InGaAlP3 (space group P3m1, no. 156), uniaxial strain ε = -1.5% along [1-100] by GFN1-xTB (tight binding) → minimum optical phonon frequency ω_min at the Γ point (imaginary modes negative) 49.32 cm-1
GeSi7C8 (space group P3m1, no. 156) by GGA-PBE → atomic volume 10.7 A^3/atom
Li3Ni2NbO6 (space group C2/m, no. 12) by PBE+U → magnetic moment per atom 0.00 μ_B/atom
α-HFeO2, FM by r²SCAN+rVV10 → maximum atom-resolved spin moment 4.184 μB; vs measured: HFeO2 (Pnma): ordered moment 3.64 μB (for Fe, at 65 K, by neutron diffraction, on a powder)
W2IrPt (space group Pmm2, no. 25), -1.5% (100) biaxial strain by WC → computed band gap E_g 0.00 eV
AlB2N3 (space group Cmc21), at 16 GPa by AM05 (remark: doubtful) → directional harmonic mean hole mass ⟨1/m_h*⟩⁻¹ 1.150 m_e
Li6BiSbO8 (space group P2) by GGA-PBE → computed minimum direct band gap 1.471 eV
rhombohedral BaTiO3 (space group R3m, no. 160) by GGA-PBEsol (remark: without LO-TO splitting) → highest Γ-point phonon frequency 512 cm-1; vs measured: highest zone-centre phonon 522 cm⁻¹ (single crystal, Raman scattering)
ZnReN2 (space group P6_3/mmc, no. 194) by PET-MAD-S 1.6 (machine-learned potential) (remark: doubtful: it relaxed to a cell whose proportions differ from the given one's by over 8%) → bulk modulus 260 GPa
W3S5Se, sheet by GFN1-xTB (tight binding) → directional harmonic mean hole mass ⟨1/m_h*⟩⁻¹ 0.704 m_e
TiSi (space group F-43m, no. 216) by PET-MAD-S 1.6 (machine-learned potential) → E − E(Pnma) 1484 meV/atom
Ti3VO8 (space group C2/m, no. 12) by SCAN (remark: doubtful: it includes the strain energy of another functional's geometry) → formation enthalpy -3.22 eV per atom
VTaNb2N4 (space group P-6m2), P-6m2 order with 9% unlike pairs by GGA-PBEsol → formation enthalpy -1.34 eV per atom
TiSn2S4Se2 (space group P-3m1, no. 164) by GW (G₀W₀@PBE) (remark: doubtful: the step to a band edge, which was taken from another method's bands, may not hold here) → computed minimum direct band gap 1.487 eV
IrNi7Si8 (space group Cm), at 6 GPa by GFN1-xTB (tight binding) (remark: doubtful: it relaxed to a cell whose proportions differ from the given one's by over 8%) → atomic volume 13.3 A^3/atom
Na6CSe (space group P-6m2, no. 187) by SCAN → mean density of states in a window of roughly ±0.2 eV centred on E_F 0.173 states/eV per atom
SnBi2Te4 (space group I-4m2, no. 119) by r²SCAN → mass density 7.011 g/cm^3, mean nearest-neighbor separation 3.136 Å, cell length a 6.295 Å, length of lattice vector c 12.52 Å, mean Bi-site bond distance (CN = 6) 3.144 Å; vs measured: SnBi2Te4 (trigonal, R-3m): density 7.49 g/cm³ (calculated from lattice parameters)
FePtCo6 (space group P4/mmm) by SevenNet-l3i5 (machine-learned potential) (remark: without LO-TO splitting) → highest Γ-point phonon frequency 260 cm-1
IrCu6Al (space group R-3m, no. 166), -2% (0001) biaxial strain by LDA → atomic volume 11.5 A^3/atom
SmNi6Sn6 (space group P6/mmm) by GGA-PBE → cell length a 5.463 Å, length of lattice vector c 8.658 Å
Cd2SSe (space group P-4m2, no. 115), +1.5% (001) biaxial strain by Stillinger-Weber (force field) → atomic volume 26.7 A^3/atom
Si2C3 (space group I-4m2, no. 119), uniaxial strain ε = -2.4% along [001] by LDA (remark: doubtful) → directional harmonic mean hole mass ⟨1/m_h*⟩⁻¹ 0.663 m_e
TaGe (space group P6_3/mmc, no. 194) by r²SCAN → atomic volume 21.9 A^3/atom
MgZnSSe (space group P3m1, no. 156) by GGA-PBEsol → conduction-band effective mass 0.17 m_e